First-principles data

DyFe3Te4 in #12 | r²SCAN (remark: 4f moments left out) | largest atomic moment 3.06 μB | magnetisation 0.00 T | size of the spin polarisation at Fermi level 0.00 % | lead of parallel spins over the best other order -92 meV per magnetic atom
MoBO3 in #167 | r²SCAN | largest atomic moment 1.74 μB | magnetisation 0.00 T | lead of parallel spins over the best other order -33 meV per magnetic atom
Co4InGe3 in R3 | r²SCAN | largest atomic moment 0.90 μB | magnetisation 0.33 T | size of the spin polarisation at Fermi level 100 % | lead of parallel spins over the best other order 17 meV per magnetic atom
bismuth nickelate in #62 | r²SCAN+U | largest atomic moment 1.68 μB | magnetisation 0.00 T | lead of parallel spins over the best other order -14.4 meV per magnetic atom [experiment: BiNiO3 (P-1): ordered moment 1.76 μB (for Ni, 5 K, neutron powder diffraction)]
vanadyl molybdate in #85 | r²SCAN+U | largest atomic moment 0.66 μB | magnetisation 0.00 T | lead of parallel spins over the best other order -13 meV per magnetic atom [experiment: ordered moment 0.41 μB (for V, 2 K, neutron powder diffraction)]
chalcopyrite AgFeSe$_{2}$ | r²SCAN | largest atomic moment 3.45 μB | magnetisation 0.00 T | lead of parallel spins over the best other order -432 meV per magnetic atom
KNaEuNbO$_{5}$ in #129 | r²SCAN (remark: the magnetic order is undecided) | largest atomic moment 6.04 μB | magnetisation 0.53 T | lead of parallel spins over the best other order -4 meV per magnetic atom
Ca2FeMo3O12 in C2/c | r²SCAN+U | largest atomic moment 3.63 μB | magnetisation 0.00 T